When V$_2$TiReS$_8$ in Pmm2 is calculated with r2SCAN+D3(BJ), the V/N is 17.6 Å³/atom. We ran MACE-MPA-0 (machine-learned potential) on La$_3$RuZn$_2$ in P4/mmm (-2.4% biaxial strain in the (001) plane) and found that its V/N is 24.8 Å³/atom. When Lu$_2$ScInO in P4/mmm is calculated with MACE-MPA-0 (machine-learned potential), the V/N is 20.0 Å³/atom. We ran PBEsol+D3 on Na4AuHCl2 in P2/m and found that its V/N is 21.1 Å³/atom. We ran PBEsol on Ge$_2$C in Imm2 and found that its V/N is 14.9 Å³/atom. In the lab, MgV2O6 (C2/m) shows a volume of 11.28 Å³/atom (diffraction). When MgV$_2$O$_6$ in C2/m is calculated with r2SCAN, the V/N is 13.0 Å³/atom. When PdZn$_2$ in Fm$\bar{3}$m is calculated with MACE-MPA-0 (machine-learned potential), the V/N is 17.7 Å³/atom. We ran r2SCAN on AuBS$_2$ in I$\bar{4}$2d and found that its V/N is 16.0 Å³/atom. We ran PBEsol on Nb$_3$V$_2$Ge in Cmmm and found that its V/N is 15.5 Å³/atom. When InAl$_2$AsSb$_2$ in P3m1 is calculated with LDA, the V/N is 28.2 Å³/atom. Measurements on unstrained PdSe2 (Pbca) find a volume of 21.20 Å³/atom (diffraction). We ran SCAN on 1T-PdSe$_2$ (-1% uniaxial strain along [0001]) and found that its V/N is 20.2 Å³/atom. We ran r2SCAN on MnZn$_3$Se$_4$ in P$\bar{4}$3m and found that its V/N is 23.6 Å³/atom. When Nb$_4$S$_5$Se$_3$ in Cm is calculated with rVV10, the V/N is 21.3 Å³/atom. We ran HSE06 on Y$_3$Co$_2$Ga in P4/mmm and found that its V/N is 21.5 Å³/atom. We ran HSE06 on HfSn2O6 in P-31m (+2.4% uniaxial strain along [0001]) and found that its V/N is 12.2 Å³/atom. When RuLiZn2 in P4/mmm is calculated with MACE-MPA-0 (machine-learned potential), the V/N is 13.7 Å³/atom. We ran SCAN+rVV10 on SrRu$_2$GeAs in I4mm and found that its V/N is 18.8 Å³/atom. When BaNiSnGe$_2$ in I4mm is calculated with BEEF-vdW, the V/N is 23.0 Å³/atom. When CsSnFBr$_2$ in P2$_1$/m (at 3 GPa) is calculated with r2SCAN+SOC, the V/N is 27.9 Å³/atom. When MgCu$_2$SnTe$_3$Se in Cm is calculated with vdW-DF3-opt1, the V/N is 28.2 Å³/atom. Experimentally, WS2 (R3m) at ambient pressure has a volume of 17.74 Å³/atom (diffraction). When 3R-WS2 in R3m (at 6 GPa) is calculated with r2SCAN+D3(BJ), the V/N is 16.5 Å³/atom. When Bi4SSeTe4 in Cm is calculated with r2SCAN+D3(BJ), the V/N is 32.3 Å³/atom. When HgZnSeS in Cc (+1.2% uniaxial strain along [010]) is calculated with MACE-MPA-0 (machine-learned potential), the V/N is 25.2 Å³/atom. When Cd$_2$BeSSe$_2$ in P3m1 is calculated with r2SCAN, the V/N is 23.6 Å³/atom.